Simulation summary

Calculations on Y<sub>3</sub>NbRu<sub>4</sub> (P4/mmm) with DFT (PBEsol) (remark: without LO-TO splitting) yield a top zone-centre optical mode of 257 cm-1.
Calculations on HfAuAl (P-6m2) with PET-OMat-S (machine-learned potential) (remark: without LO-TO splitting) yield a top zone-centre optical mode of 317 cm-1.
With DFT (PBEsol), we obtain for Ba<sub>4</sub>BiI<sub>5</sub> (Immm) (remark: without LO-TO splitting) a top zone-centre optical mode of 115 cm-1.
Calculations on Sb6STe8 (Cm) with rVV10 (remark: without LO-TO splitting) yield a top zone-centre optical mode of 197 cm-1.
With DFT (PBEsol), we obtain for Ni<sub>3</sub>Cu<sub>2</sub>Ga (P-3m1) (remark: without LO-TO splitting) a top zone-centre optical mode of 271 cm-1.
Calculations on CsPtF<sub>6</sub> (R-3m) with PET-MAD-S 1.6 (machine-learned potential) (remark: without LO-TO splitting) yield a top zone-centre optical mode of 625 cm-1. Measurements on CsPtF6 (R-3) find a highest zone-centre phonon of 636 cm⁻¹ (Raman).
Calculations on MgPdGa (I4mm) with MACE-MPA-0 (machine-learned potential) (remark: without LO-TO splitting) yield a top zone-centre optical mode of 262 cm-1.
With SevenNet-l3i5 (machine-learned potential), we obtain for ordered In<sub>0.5</sub>Ga<sub>0.5</sub>As<sub>0.75</sub>Sb<sub>0.25</sub> (Cm) (remark: without LO-TO splitting) a top zone-centre optical mode of 206 cm-1.
Calculations on Sc<sub>3</sub>PtGa<sub>2</sub>Al<sub>3</sub> (P-62m) with DFT (PBEsol) (remark: without LO-TO splitting) yield a top zone-centre optical mode of 372 cm-1.
With SevenNet-0 (machine-learned potential), we obtain for YZn<sub>2</sub>Ga<sub>2</sub> (P4/nmm) (remark: without LO-TO splitting) a top zone-centre optical mode of 239 cm-1.
Calculations on HfTi<sub>2</sub>Al<sub>2</sub> (P4/mbm) with MACE-MPA-0 (machine-learned potential) (remark: without LO-TO splitting) yield a top zone-centre optical mode of 384 cm-1.
Calculations on Au<sub>6</sub>CuSn<sub>12</sub> (R-3) with DFT (PBEsol) (remark: without LO-TO splitting) yield a top zone-centre optical mode of 192 cm-1.